Simulation summary

* monoclinic GdCu<sub>2</sub>O<sub>4</sub> (gadolinium copper oxide) [C2/c, No. 15]: r²SCAN and HSE06 total (electronic + ionic) dielectric constant 12
* MgCo2(PO4)2 [P21/c]: r²SCAN+U and HSE06 total (electronic + ionic) dielectric constant 6
* tetragonal PdSi<sub>3</sub>P<sub>4</sub> [I-42m, No. 121]: r2SCAN total (electronic + ionic) dielectric constant 20
* tetragonal Ba<sub>2</sub>CaCu<sub>2</sub>ZnO<sub>6</sub> [P4/mmm, No. 123]: r²SCAN and HSE06 total (electronic + ionic) dielectric constant 11
* MgFe(CO3)2 [P-1]: r²SCAN+U and HSE06 total (electronic + ionic) dielectric constant 7
* rhombohedral GaAl(BO<sub>3</sub>)<sub>2</sub> [R-3, No. 148]: r2SCAN total (electronic + ionic) dielectric constant 9
* orthorhombic LaGaOS<sub>2</sub> [Pbcm, No. 57]: r2SCAN total (electronic + ionic) dielectric constant 22
* monoclinic AgPO<sub>3</sub> [P2<sub>1</sub>/c, No. 14]: r2SCAN total (electronic + ionic) dielectric constant 9
* yavapaiite-type BaGe(PO4)2 [C2/m]: r2SCAN total (electronic + ionic) dielectric constant 9
* AgCrSnS4 [Imma]: r²SCAN and PBEsol+U total (electronic + ionic) dielectric constant 14
* rhombohedral MgCdO<sub>2</sub> (magnesium cadmium oxide) [R-3m, No. 166]: r2SCAN total (electronic + ionic) dielectric constant 14
* monoclinic Y<sub>2</sub>MgPdO<sub>6</sub> (yttrium magnesium palladium oxide) [P2<sub>1</sub>/c, No. 14]: r2SCAN total (electronic + ionic) dielectric constant 16
* monoclinic Sn<sub>2</sub>Nb<sub>2</sub>O<sub>7</sub> (tin niobium oxide) [C2/m, No. 12]: r2SCAN total (electronic + ionic) dielectric constant 47
* triclinic Rb<sub>4</sub>SnO<sub>4</sub> (rubidium tin oxide) [P-1, No. 2]: r2SCAN total (electronic + ionic) dielectric constant 8
* monoclinic Ag<sub>4</sub>CdGe<sub>2</sub>S<sub>7</sub> [Cc, No. 9]: r2SCAN total (electronic + ionic) dielectric constant 10
* orthorhombic Ca<sub>2</sub>BiVO<sub>6</sub> (calcium bismuth vanadium oxide) [Cmc2<sub>1</sub>, No. 36]: r2SCAN total (electronic + ionic) dielectric constant 12; vs measured: static permittivity = 11.9 (by microwave resonance, on a polycrystal)